tetragonal KNbO$_{3}$, [001] axis strained uniaxially by -2% / DFT (PBEsol) / average volume per atom: 13 Å3/atom [lab value: unstrained KNbO3 (P4mm): volume 12.98 Å³/atom (diffraction)]
GeClBr [C2/m] / rVV10 (remark: doubtful: it relaxed to a cell whose proportions differ from the given one's by over 8%) / average volume per atom: 28 Å3/atom
Cu1 Hf3 [P4/mmm] / LAK / average volume per atom: 20 Å3/atom
C1 Ir2 N3 Pt2 Sr4 [Fmmm] / MACE-MPA-0 (machine-learned potential) / average volume per atom: 19 Å3/atom
Cd1 O3 Sr2 [I4/mmm] / DFT (PBEsol) / average volume per atom: 16 Å3/atom
Hg3Sn2Se4Te [R3m] / HSE03 / average volume per atom: 26 Å3/atom
Al2CO [P-4m2], +4.5% biaxial strain in the (001) plane / r2SCAN meta-GGA / average volume per atom: 11 Å3/atom
Ir1 Na1 Te2 [P6$_{3}$/mmc], (0001)-plane biaxial strain: -0.75% / PBE0 / average volume per atom: 26 Å3/atom
Ba3 Se1 Te2 [P-3m1] / DFT (PBEsol) / average volume per atom: 40 Å3/atom
Ba2AuIn3 [Cm] / DFT (PBEsol) / average volume per atom: 30 Å3/atom
MgPb2Sn2S5 [Imm2] / TM / average volume per atom: 24 Å3/atom
CaIrZn [Imma] / DFT-LDA / average volume per atom: 17 Å3/atom
Ca1 La1 Pd2 Sb2 [P-3m1] / r2SCAN meta-GGA / average volume per atom: 25 Å3/atom
In2 N4 Sn1 Zn1 [I-4] / HSE06 hybrid DFT / average volume per atom: 14 Å3/atom
Co2 Ga1 Ge2 [P-3m1] / r2SCAN meta-GGA / average volume per atom: 13 Å3/atom
La1 Si1 Zn1 [P-6m2], (0001)-plane biaxial strain: +1% / r2SCAN+rVV10 / average volume per atom: 23 Å3/atom